With CHGNet 0.3.0 (machine-learned potential), we obtain for SnSi7 in Amm2 (+2% biaxial strain in the (001) plane) a total energy per atom referenced to zero strain of 3.194 meV per atom and a half-trace of the in-plane stress tensor (compression negative) of 1.101 GPa.

Calculations on W₂Se₃Te in P3m1 (4 GPa) with mBJ yield an effective mass of electrons of 0.46 m0.

In experiments on unstrained Ta2O5 (Pmmm), the volume is 12.73 Å³/atom (diffraction). With DFT (r2SCAN), we obtain for B-tantalum(V) oxide (ε_biax = -1.2% in the (001) plane) a mean atomic volume of 12 Å3/atom.

With DFT (PBE), we obtain for Ge₅Si₇ in P3m1 (ε_biax = -0.5% in the (101̄0) plane) a unit-cell edge length c of 19.38 Å, a mass density of 3.597 g/cm^3, an average nearest-neighbor distance of 2.394 Å, a distance from silicon to the closest atom in its first coordination shell of 2.371 Å, a maximum first-shell bond length around silicon of 2.428 Å and an out-of-plane strain normal to (101̄0) of 0.208 %.

With DFT (PBEsol), we obtain for Zn₃WN₄ in Pmn2₁ (ε_biax = -2.4% in the (100) plane) a hole effective mass (harmonic mean over directions) of 1.326 m0, a total energy per atom referenced to zero strain of 11.29 meV per atom and a half-trace of the in-plane stress tensor (compression negative) of -6.050 GPa.

With DFT (PBEsol), we obtain for CoNi₃Si₈ in Pmmm (+3.6% uniaxial deformation along [001]) a maximum first-shell bond length around nickel of 2.371 Å and a mean lateral strain ε_lat of -1.013 %.

With GFN1-xTB (tight binding), we obtain for Mo₄S₇Se in P3m1 (remark: doubtful: it relaxed to a cell whose proportions differ from the given one's by over 8%) a mean atomic volume of 18 Å3/atom.

With hybrid DFT (HSE06), we obtain for Zn₁₀SSe₈Te in Cm a calculated minimum direct energy gap of 2.095 eV.